At the HISS level, Ni₂AgCu₅ (Pmm2) (-2% strain applied along the [100] axis) shows a DOS within ~0.2 eV of EF of 0.273 states/eV per atom, an E_strain of 2.178 meV atom⁻¹ and a uniaxial stress (tension positive) of -2.493 GPa.
At the LDA level, ZrNbGe₂ (P6̄m2) (under 5 GPa) shows a DOS within ~0.2 eV of EF of 0.529 states/eV per atom and a mean Fermi velocity ⟨vF⟩ of 5.097 10⁵ m/s.
At the r²SCAN level, DyFe₃B₂ (P6/mmm) (shear strain of +2.25% between the [112̄0] and [0001] directions) shows a DOS within ~0.2 eV of EF of 0.928 states/eV per atom, a spin polarization near EF of -73.02 % and a largest atomic spin magnetic moment of 4.630 μB.
According to HSE06, V3Co (Pm-3n) (-1% biaxial strain in the (110) plane) has a DOS within ~0.2 eV of EF of 0.343 states/eV per atom, an E_strain of 3.371 meV atom⁻¹ and an average in-plane stress (tensile positive) of -4.530 GPa.
At the HISS level, LuIrFeB₂ (I4̄m2) shows a DOS within ~0.2 eV of EF of 0.130 states/eV per atom.
According to PBEsol, FeAl (Pm-3m) (+2% uniaxial strain along [110]) has a DOS within ~0.2 eV of EF of 1.112 states/eV per atom, a mean Fermi velocity ⟨vF⟩ of 3.095 10⁵ m/s, a spin polarization near EF of -74.27 %, a largest atomic spin magnetic moment of 0.737 μB, an E_strain of 3.995 meV atom⁻¹ and a uniaxial stress (tension positive) of 5.456 GPa. Experiment gives unstrained FeAl (Pm-3m) an ordered moment of 0 μB (for Fe).
According to HSE06, ZrHf₄Co (P4/mmm) (ε = +2.4% along [001], all other strain components zero) has a DOS within ~0.2 eV of EF of 0.813 states/eV per atom.
According to PBEsol, an isolated sheet of WReSeS₃ (+2% uniaxial strain along the shortest lattice vector, other dimensions fixed) has a DOS within ~0.2 eV of EF of 0.511 states/eV per atom, an E_strain of 3.395 meV atom⁻¹ and a uniaxial membrane stress (negative in compression) of 1.865 N/m.